Calculated properties

Within optB86b-vdW, tetragonal FeMn4 [I4/m, no. 87] (pressurized to 12 GPa) is found to have a N(E) within ~0.4 eV of E_F of 1.300 states/eV per atom and a maximum site-projected spin moment of 0.919 μB. monoclinic NaHSe [P21/m, no. 11] was studied in CAM-B3LYP, where its calculated energy band gap equals 6.27 eV. orthorhombic SrCaMgPAs [Cmc21, no. 36] (pressurized to 1 GPa) was studied in DFT-HSE06, where its unit cell dimension a equals 4.293 Å, its b-axis lattice constant equals 16.54 Å, its lattice constant c equals 7.167 Å, its ρ_calc equals 3.365 g/cm3, its average nearest-neighbor distance equals 2.743 Å and its minimum first-shell distance around Sr equals 3.062 Å. Within RPA@r²SCAN, LaPt5Al2 [I4/mmm] is found to have a formation energy per atom of -1.01 eV/atom. α-KHF2 [I4/mcm] was studied in DFT-r2SCAN (remark: without LO-TO splitting), where its highest phonon wavenumber at q = 0 (without LO–TO splitting) equals 1368 1/cm. Experimentally, it has a highest zone-centre phonon of 1450 cm⁻¹ (infrared absorption between 90 and 293 K). SrCaMg4Zn2Sn2 [Amm2] was studied in BEEF-vdW, where its N(E) within ~0.2 eV of E_F equals 0.409 states/eV per atom. cubic ZrNi4Ag [F-43m, no. 216] ((001) plane strained biaxially by +1.2%) was studied in r²SCAN+SOC, where its N(E) within ~0.2 eV of E_F equals 0.633 states/eV per atom, its E(ε) − E(0) equals 3.486 meV per atom and its average in-plane stress (tensile positive) equals 3.477 GPa. tetragonal PbSi4C5 [I-4m2, no. 119] was studied in DFT-PBEsol, where its elastic tensor component C33 equals 318.2 GPa, its elastic tensor component C44 equals 166.8 GPa, its Poisson's ratio (Voigt–Reuss–Hill average) equals 0.205, its polycrystalline longitudinal sound velocity equals 8.384 km/s, its polycrystalline transverse sound velocity equals 5.105 km/s and its Debye temperature from elastic wave velocities equals 741.1 K. SrNiAuZn [R3m] (on the lattice of SrNiCuZn) was studied in r²SCAN+rVV10, where its N(E) within ~0.2 eV of E_F equals 0.379 states/eV per atom and its mean Fermi speed equals 5.828 10⁵ m/s. monoclinic ZnAl2SeS3 [Cm, no. 8] was studied in r²SCAN+D3(BJ)-ATM, where its average ε_∞ equals 4.966 and its direction-averaged n(0) equals 2.228. AlB2-type ZrB2 was studied in vdW-DF-cx, where its N(E) within ~0.2 eV of E_F equals 0.103 states/eV per atom. Pd2Ni3Sn2 [R-3m] was studied in DFT-PBEsol, where its N(E) within ~0.2 eV of E_F equals 0.592 states/eV per atom, its elastic tensor component C11 equals 261.7 GPa, its elastic tensor component C12 equals 154.4 GPa, its elastic tensor component C13 equals 109.1 GPa, its elastic tensor component C33 equals 236.8 GPa and its elastic tensor component C44 equals 9.11 GPa. Within DFT-PBEsol, tetragonal YCuP2 [I-4m2, no. 119] is found to have a N(E) within ~0.2 eV of E_F of 0.275 states/eV per atom, a Hill-averaged shear modulus G_H of 68.21 GPa, a modulus of elasticity (Hill average) of 169.7 GPa, an elastic tensor component C11 of 200.4 GPa, an elastic tensor component C12 of 81.24 GPa and an elastic tensor component C13 of 65.30 GPa. NiSn2 [Fm-3m] was studied in DFT (LDA), where its Hill-averaged shear modulus G_H equals 36.60 GPa, its modulus of elasticity (Hill average) equals 98.23 GPa, its elastic tensor component C11 equals 170.9 GPa, its elastic tensor component C12 equals 69.73 GPa, its elastic tensor component C44 equals 29.40 GPa and its Poisson's ratio (Voigt–Reuss–Hill average) equals 0.342. trigonal VTaP2 [P-3m1, no. 164] was studied in r²SCAN-L, where its formation energy per atom equals -0.82 eV/atom. monoclinic Ca2AuGa3 [Cm, no. 8] was studied in DFT-r2SCAN, where its mean distance between the Ga site and its first-shell neighbors equals 2.857 Å. cubic MgRuPdIn [F-43m, no. 216] ((111) plane strained biaxially by -1.6%) was studied in DFT-r2SCAN, where its lowest zone-centre optic mode frequency (negative when imaginary) equals 158.8 1/cm. Within RS-DDH, tetragonal NaGaO2 [I-42d, no. 122] is found to have a calculated direct band gap of 5.965 eV. trigonal TiV2S4Se2 [P-3m1, no. 164] was studied in PET-OMat-S (machine-learned potential) (remark: doubtful: it includes the strain energy of another functional's geometry), where its formation energy per atom equals -0.93 eV/atom. Hf4N [Pm-3m] was studied in DFT-PBEsol, where its Poisson's ratio (Voigt–Reuss–Hill average) equals 0.261, its polycrystalline longitudinal sound velocity equals 4.536 km/s, its polycrystalline transverse sound velocity equals 2.581 km/s and its Debye temperature from elastic wave velocities equals 328.1 K. Within DFT-r2SCAN, Sn5GeSi3C [Cm] (at 0.5 GPa) is found to have a maximum distance from C to its first-shell neighbors of 2.363 Å and a volume change of -0.735 %. HgMg2S2Se [R3m] was studied in HISS+SOC, where its B_0 equals 59 GPa. tetragonal SnGeSi4 [I-4m2, no. 119] (sheared by +2.4% between the [110] and [001] axes) was studied in DFT-HSE06, where its calculated energy band gap equals 0.82 eV. rhombohedral TiAs2S6 [R3, no. 146] was studied in r²SCAN+D3(BJ), where its direction-averaged hole mass m_h (harmonic mean) equals 1.427 m_e and its max. Γ phonon freq. (computed cell) equals 413.1 1/cm.